Calculated properties

Formula & Symmetry & System & lab value & Method & Cell volume per atom [A^3/atom] \\
\hline
La$_{2}$YCl$_{3}$ & #12 & - & - & rVV10 & 30.6 \\
BaMgAu & P4/nmm & - & - & r2SCAN+rVV10 & 29.4 \\
TiWNbC$_{3}$ & #156 & - & - & DFT-PBEsol & 10.4 \\
cadmium metatantalate & #12 & - & - & MS-B86bl & 13.8 \\
TiRuCN & #166 & - & - & PET-OMAD-S (machine-learned potential) & 9.7 \\
Si$_{4}$C$_{3}$Ge & #121 & - & - & PET-MAD-S 1.6 (machine-learned potential) & 12.5 \\
CsScHgBr$_{6}$ & #149 & at 1 GPa & - & DFT-r2SCAN & 36.9 \\
Ti$_{3}$NbAl$_{4}$ & #6 & - & - & r2SCAN+rVV10 & 16.1 \\
CdGa$_{2}$SiO$_{6}$ & #146 & - & - & DFT-r2SCAN & 9.9 \\
CdI2-type tin diselenide & - & - & volume 25.64 Å³/atom (diffraction) & rev-vdW-DF2 & 26.3 \\
Ba$_{2}$ZrTiN$_{4}$ & #82 & - & - & DFT-PBEsol & 17.7 \\
CsNaH2 & R3m & - & - & DFT-r2SCAN & 22.0 \\